Simulation summary

| Compound | Space group | Case | Functional | Remark | Result | experiment |
|---|---|---|---|---|---|---|
| (001) NbHf2N3 surface | Cmcm | film 4.5 angstroms in thickness | PBEsol | - | surface energy per unit area 1.58 J m-2 | - |
| (100) SnCu2MgSe4 surface | C2/m | film 6.3 angstroms in thickness | PBE | - | average nearest-neighbor distance ⟨d_NN⟩ 2.453 Å; vertical distance between the film's topmost and bottommost nuclei 3.974 Å; shortest nearest-neighbor distance 2.324 Å | - |
| Sn2CuAu | P-3m1 | - | PBEsol | - | cell length a 4.231 Å; lattice constant c 5.234 Å; density 10.19 g cm⁻³; average nearest-neighbor distance ⟨d_NN⟩ 2.667 Å; shortest nearest-neighbor distance 2.617 Å | a = 4.26, c = 5.269 Å (single crystal, X-ray diffraction) |
| ordered WS1.5Te0.5 | Pmn2_1 | - | PBE+D3(BJ) | - | cell length a 3.238 Å; length of lattice vector b 5.571 Å; lattice constant c 12.76 Å; density 8.536 g cm⁻³; average nearest-neighbor distance ⟨d_NN⟩ 2.458 Å; avg. interlayer spacing 6.378 Å | - |
| MnMg3O4 | Pm-3m | - | LDA | - | computed highest occupied to lowest unoccupied eigenvalue gap 0.848 eV | - |
| B31 nickel monosilicide | - | Au_Ni, 25% Au doping | LDA | - | DOS within ~0.4 eV of E_F 0.370 states/eV per atom | - |
| AlCrMo | I4mm | neutral V_Mo, simulation box of 27 atoms | RPBE | - | DOS within ~0.4 eV of E_F 0.790 states/eV per atom; near-E_F spin polarization -0.36 %; cell spin magnetic moment 2.636 μB; maximum atom-resolved spin moment 0.558 μB | - |
| FeBi2ScO6 | R3 | - | PBEsol | not the ground state | E_f -1.82 eV/atom | - |
| ordered AlP0.6Sb0.4 | I-4m2 | - | PBEsol | - | cell length a 4.064 Å; lattice constant c 28.68 Å | - |
| Cd2MgS3 | P3m1 | P substituting for S (next to 1 Cd and 3 Mg), 1 in 12 | PET-OMat-S+D3(BJ) (machine-learned potential) | - | substitution energy 3.08 eV | - |
| zirconium disilicide | Fddd | neutral V_Zr, simulation box of 36 atoms | r²SCAN | - | DOS within ~0.4 eV of E_F 0.373 states/eV per atom | - |
| ZnHgCd2S2Se2 | Aem2 | - | PET-OMAD-S (machine-learned potential) | - | shear sound speed (polycrystalline) 1.739 km/s; Debye temperature from elastic wave velocities 199.4 K | - |